Computed values

Measurements on C2H8N4O3 (P21/c) at ambient pressure find a volume of 8.65 Å³/atom (293 K, diffraction). r2SCAN+D4 predicts that C2H8N4O3 (P21/c) (at 0.5 GPa) has a volume of 8.2 Å³ per atom. DFT-r2SCAN gives MgCd2Zn3Te6 (Cm) (-0.75% biaxial strain in the (010) plane) a hole mass (harmonic mean over directions) of 0.286 m_e, an energy relative to the unstrained cell of 0.991 meV/atom and a mean in-plane stress, positive in tension of -0.609 GPa. SevenNet-l3i5 (machine-learned potential) predicts that the Pd-Sn compound Pd3Sn7 (Im-3m) has a volume of 23.0 Å³ per atom. MACE-MPA-0 (machine-learned potential) predicts that the Rh-Co-Ni-Pt compound RhCo3Ni2Pt6 (I4/mmm) has a formation energy of -0.08 eV per atom. rVV10 predicts that C24H12B2N4S4 (P-1) (under 2 GPa) (remark: without LO-TO splitting) has a highest zone-center phonon frequency of 3152 cm⁻¹. DFT-PBEsol predicts that the Ti-Ir compound TiIr5 (F-43m) has a density of states within about 0.2 eV of the Fermi level of 1.466 states/eV per atom. MACE-MPA-0 (machine-learned potential) predicts that BaLaNO (R3m) (biaxially strained by -2.4% in the (0001) plane, cell otherwise fixed) has an energy relative to the unstrained cell of 15.68 meV/atom and a mean in-plane stress, positive in tension of -5.570 GPa. BEEF-vdW predicts that UNi4Al (F-43m) (+1% biaxial strain in the (001) plane) has a volume of 13.9 Å³ per atom. DFT-PBEsol predicts that Rb3SbO4 (Imm2) has a hole mass (harmonic mean over directions) of 3.420 m_e. PET-OMat-S (machine-learned potential) predicts that Sc6ZnHgN2 (scandium zinc mercury nitride) (R32) has a formation energy of -1.05 eV per atom. DFT-PBEsol predicts that Cd4Sn2STe5 (P3m1) has a volume of 26.9 Å³ per atom. DFT-PBEsol predicts that UPdSb2 (uranium palladium antimonide) (P4/nmm) has a lattice constant a of 4.304 Å, a lattice constant c of 9.435 Å, a density of 11.17 g/cm³ and a mean distance to the nearest neighbour of 2.910 Å. DFT-r2SCAN gives the Sm-Y-Mn-Sn compound Sm2YMn4Sn4 (Immm) a computed band gap of 0.00 eV. MVS gives 2H-YCuO2 (P6_3/mmc) (under biaxial strain of -1.2% in the (10-10) plane) (remark: doubtful) a hole mass (harmonic mean over directions) of 1.781 m_e. DFT (LDA) predicts that C6H8N8O8 (C2/m) (under 6 GPa) has a mean electron effective mass of 1.24 electron masses. BEEF-vdW predicts that Hf2CoSi2 (C2/m) (+3% biaxial strain in the (001) plane) has a computed band gap of 0.00 eV. rMS-RPBEl predicts that Ag2HgSiSe3Te (Cm) (remark: doubtful: it includes the strain energy of another functional's geometry) has a formation energy of -0.16 eV per atom. DFT-r2SCAN gives the Pt-Rh-Al compound PtRh5Al6 (Cmmm) a density of states within about 0.4 eV of the Fermi level of 0.320 states/eV per atom. DFT-PBEsol gives HfCr3C2N2 (C2/m) a density of states within about 0.2 eV of the Fermi level of 0.407 states/eV per atom. DFT-HSE06 gives HfNi3Si4 (hafnium nickel silicide) (Pm) (biaxially strained by -4.5% in the (010) plane, cell otherwise fixed) a computed band gap of 0.00 eV. DFT-HSE06 predicts that beta-molybdenum digermanide (I4/mmm) (uniaxial strain ε = +3% along [100]) has a density of states within about 0.2 eV of the Fermi level of 0.059 states/eV per atom. optB88-vdW gives Pd6AlSb (palladium aluminum antimonide) (Amm2) (remark: doubtful: it includes the strain energy of another functional's geometry) an energy relative to the P4/mmm order of 5.016 meV/atom. DFT-r2SCAN predicts that MgHgZnTe3 (magnesium mercury zinc telluride) (Imm2) has a computed smallest direct gap of 1.115 eV. DFT-r2SCAN predicts that La6As2P3Te (C2/m) has a density of states within about 0.4 eV of the Fermi level of 0.234 states/eV per atom, a shear modulus (Hill average) of 43.04 GPa, a Young's modulus (Hill average) of 107.5 GPa, a Poisson's ratio (Hill average) of 0.249, a longitudinal speed of sound in a polycrystal of 4.772 km/s and a transverse speed of sound in a polycrystal of 2.760 km/s.